Simulation summary

* TiCu3 [Pm-3m]: LDA density of states within about 0.2 eV of the Fermi level 1.608 states/eV per atom, mean Fermi velocity 2.036 10⁵ m/s, largest spin moment on one atom 0.000 μB
* Pb$_2$Cr$_3$As$_2$O$_2$ [I$\bar{4}$m2, #119], ε$_{biax}$ = -3% in the (001) plane: HSE06 (remark: doubtful: it relaxed to a cell whose proportions differ from the given one's by over 8%) density of states within about 0.2 eV of the Fermi level 0.241 states/eV per atom, spin polarisation near the Fermi level 36.51 %, largest spin moment on one atom 3.615 μB, energy relative to the unstrained cell 12.65 meV/atom, mean in-plane stress, positive in tension -4.268 GPa
* CeRu2P2 [I4/mmm]: OFR2 density of states within about 0.2 eV of the Fermi level 0.893 states/eV per atom
* Sc$_4$PdNi$_3$ [R$\bar{3}$m, #166], ε$_{biax}$ = -3% in the (0001) plane: PBEsol density of states within about 0.2 eV of the Fermi level 0.664 states/eV per atom, energy relative to the unstrained cell 18.65 meV/atom, mean in-plane stress, positive in tension -6.280 GPa
* Ca$_4$Ir$_2$Co$_2$AlGa [C2, #5]: optPBE-vdW density of states within about 0.2 eV of the Fermi level 0.628 states/eV per atom, spin polarisation near the Fermi level -13.34 %, largest spin moment on one atom 0.768 μB
* rock-salt ZrN [Fm-3m]: HSE06 density of states within about 0.2 eV of the Fermi level 0.281 states/eV per atom, mean Fermi velocity 11.90 10⁵ m/s, shear modulus (Hill average) 164.0 GPa, Young's modulus (Hill average) 410.5 GPa, elastic constant C11 578.1 GPa, elastic constant C12 123.2 GPa; vs experimental value: shear modulus 153 GPa (rock salt, average shear modulus), Young's modulus 510 GPa (fcc), C11 471 GPa (295 K, neutron scattering), C12 88 GPa (295 K, neutron scattering)
* Co$_4$Cu [R$\bar{3}$m, #166]: PBEsol density of states within about 0.2 eV of the Fermi level 0.914 states/eV per atom, spin polarisation near the Fermi level -64.61 %, largest spin moment on one atom 1.644 μB
* BaPd2AsSb [I4/mmm], +2.25% shear strain between [001] and [110]: PBEsol density of states within about 0.2 eV of the Fermi level 0.462 states/eV per atom, energy relative to the unstrained cell 1.575 meV/atom, shear stress 1.004 GPa
* Sr$_3$Cu$_2$O$_5$ [Immm, #71]: PBEsol density of states within about 0.2 eV of the Fermi level 0.233 states/eV per atom
* Hg$_2$BeTe$_3$ [P$\bar{3}$m1, #164]: BEEF-vdW density of states within about 0.2 eV of the Fermi level 0.596 states/eV per atom
* WGe2 [P6222]: LDA+SOC density of states within about 0.2 eV of the Fermi level 0.328 states/eV per atom
* Co$_2$PtPd [P4/mmm, #123], uniaxial strain ε = +1% along [001]: AM05 density of states within about 0.2 eV of the Fermi level 1.189 states/eV per atom, spin polarisation near the Fermi level -71.31 %, largest spin moment on one atom 1.891 μB
* Ni4In3Sn2Sb [P3m1], -3.6% biaxial strain in the (0001) plane: r2SCAN-L density of states within about 0.2 eV of the Fermi level 0.360 states/eV per atom
* V$_3$Al [Pm$\bar{3}$n, #223], ε$_{biax}$ = +1.5% in the (001) plane: WC density of states within about 0.2 eV of the Fermi level 1.667 states/eV per atom
* Ti$_2$AlC MAX phase [P6$_3$/mmc, #194]: MS-PBEl density of states within about 0.2 eV of the Fermi level 0.340 states/eV per atom
* SrPdNiZn$_5$ [Imm2, #44]: PBEsol density of states within about 0.2 eV of the Fermi level 0.454 states/eV per atom
* FePd$_8$ [I4/mmm, #139], in the FeAu$_8$ lattice: r2SCAN density of states within about 0.2 eV of the Fermi level 0.907 states/eV per atom, spin polarisation near the Fermi level -54.42 %, largest spin moment on one atom 3.579 μB
* RuNi$_4$Al$_5$ [P4/mmm, #123], uniaxial strain ε = +1.5% along [001]: LDA density of states within about 0.2 eV of the Fermi level 0.422 states/eV per atom
* RhCuPt3 [I4mm]: PBEsol density of states within about 0.2 eV of the Fermi level 0.720 states/eV per atom
* Pt5PbP [P4/mmm], +2.4% biaxial strain in the (110) plane, other dimensions held: r2SCAN density of states within about 0.2 eV of the Fermi level 0.339 states/eV per atom, energy relative to the unstrained cell 23.83 meV/atom, mean in-plane stress, positive in tension 8.959 GPa
* Y$_2$Zr$_2$Se$_3$S$_3$ [Pm, #6]: BEEF-vdW (remark: doubtful) density of states within about 0.2 eV of the Fermi level 0.283 states/eV per atom
* BaSrSnBiO$_6$ [F$\bar{4}$3m, #216]: HSE06 density of states within about 0.2 eV of the Fermi level 0.095 states/eV per atom
* Rh$_3$IrAl$_4$ [P4/mmm, #123]: HSE12s density of states within about 0.2 eV of the Fermi level 0.164 states/eV per atom
* Y$_3$SiN [Cmcm, #63]: SG4 density of states within about 0.2 eV of the Fermi level 0.909 states/eV per atom
* CoNiV2Sb4 [P-3m1]: TPSS density of states within about 0.2 eV of the Fermi level 0.763 states/eV per atom
* CrTe$_2$ [Pnnm, #58], ε$_{biax}$ = +0.5% in the (001) plane: PBEsol+SOC (remark: not the ground state) density of states within about 0.2 eV of the Fermi level 0.552 states/eV per atom, largest spin moment on one atom 2.336 μB, largest orbital moment on one atom, in size 0.005 μB
* Cu$_7$Ag$_2$ [P$\bar{3}$1m, #162]: r2SCAN-L (remark: doubtful) density of states within about 0.2 eV of the Fermi level 0.260 states/eV per atom
* Bi-IV [Cmce], -0.75% biaxial strain in the (010) plane: LDA density of states within about 0.2 eV of the Fermi level 0.545 states/eV per atom
* TaMnPd$_6$ [P4/mmm, #123], P = 10 GPa: r2SCAN-L density of states within about 0.2 eV of the Fermi level 0.268 states/eV per atom, spin polarisation near the Fermi level 28.95 %, largest spin moment on one atom 4.033 μB
* NiMo [Pm$\bar{3}$m, #221]: revTPSS density of states within about 0.2 eV of the Fermi level 1.529 states/eV per atom, mean Fermi velocity 3.370 10⁵ m/s
* Hf2Co6C [Fm-3m], spins ferromagnetic: PBEsol density of states within about 0.2 eV of the Fermi level 0.552 states/eV per atom, spin polarisation near the Fermi level -32.57 %, largest spin moment on one atom 0.365 μB
* Lu$_3$PbC [Pm$\bar{3}$m, #221], in the Lu$_3$SnC lattice: LAK density of states within about 0.2 eV of the Fermi level 0.419 states/eV per atom